1. TaSi (space group Cmcm): HISS electronic density of states near the Fermi level (within about 0.2 eV) 0.368 states/eV per atom
2. ordered Ba0.75Ca0.25Te (space group Cmmm), biaxial ε∥ = +1%, (001) plane: r2SCAN0 calculated lowest direct band-gap energy E_dir 3.186 eV
3. Be2Hg4TeSe5 (space group Cm), -4.5% biaxial strain in the (001) plane: r²SCAN frequency of the lowest Γ-point optical mode (negative values denote imaginary frequencies) 23.66 1/cm
4. C49-TiSi2, ε_[001] = +4.5%, uniaxial: r²SCAN mean atomic volume 14 Å^3/atom; vs expt.: unstrained TiSi2 (Fddd): volume = 14.14 Å³/atom (diffraction)
5. NbS (space group P-6m2), biaxial ε∥ = +1%, (10-10) plane: SevenNet-0 (machine-learned potential) frequency of the lowest Γ-point optical mode (negative values denote imaginary frequencies) 199.1 1/cm
6. ordered Cd0.25Hg0.75Te (space group I-42m): LAK mean atomic volume 38 Å^3/atom
7. SrNiAuCd (space group R3m): HSE frequency of the lowest Γ-point optical mode (negative values denote imaginary frequencies) 67.30 1/cm
8. Fr2NbOF5 (space group I4mm), ε_[100] = -3%, uniaxial: GGA-PBEsol total (electronic + ionic) dielectric constant 8
9. SnVGe2 (space group Pmc2_1): r²SCAN enthalpy of formation 0.3 eV per atom
10. CuAg (space group I41/amd): r2SCAN+SOC mean atomic volume 14 Å^3/atom
11. BSe (space group R-3m), +1.6% equibiaxial strain in (0001), other strain components zero: PET-MAD-S 1.6+D3(BJ) (machine-learned potential) strain energy Es 6.436 meV per atom, half-trace of the in-plane stress tensor (compression negative) 4.040 GPa
12. ordered Ba1.5Sr0.5ZnBiSb (space group Pm): GGA-PBEsol (remark: without LO-TO splitting) highest optical phonon frequency at Γ 186 1/cm
13. rock salt SrO (space group Fm-3m): WC mean atomic volume 17 Å^3/atom; vs expt.: volume = 14.99 Å³/atom (diffraction)
14. NbRu2In (space group Fm-3m): HSE (remark: doubtful) calculated band gap 0.3 eV
15. Zr2WSi2 (space group P4/mbm): r²SCAN enthalpy of formation -0.8 eV per atom
16. SnPbGe2 (space group Pmc2_1), biaxial ε∥ = +0.8%, (001) plane: GGA-PBEsol mean atomic volume 30 Å^3/atom
17. BeHg2ZnTe4 (space group R3m): r²SCAN (remark: without LO-TO splitting) highest optical phonon frequency at Γ 458 1/cm
18. YAl2GaN4 (space group Pmm2): r2SCAN+rVV10 enthalpy of formation -1.3 eV per atom
19. Ag2TlPBr6 (space group R-3): GGA-PBEsol (remark: without LO-TO splitting) highest optical phonon frequency at Γ 237 1/cm
20. Sc2FeRuIn2 (space group Amm2), +1.2% uniaxial strain along [100]: MACE-MPA-0 (machine-learned potential) frequency of the lowest Γ-point optical mode (negative values denote imaginary frequencies) 81.15 1/cm
21. NaSbF6 (space group R-3): GGA-PBEsol calculated band gap 5.1 eV
22. Hf2SnVO8 (space group Cmm2): r²SCAN total magnetic moment per atom 0.1 μ_B/atom
23. InGa5Sb6 (space group R3), biaxial ε∥ = +2%, (0001) plane: LDA mean atomic volume 30 Å^3/atom
24. chalcopyrite CuBS2, biaxial ε∥ = +1%, (110) plane: MS-PBEl strain energy Es 1.848 meV per atom, half-trace of the in-plane stress tensor (compression negative) 2.499 GPa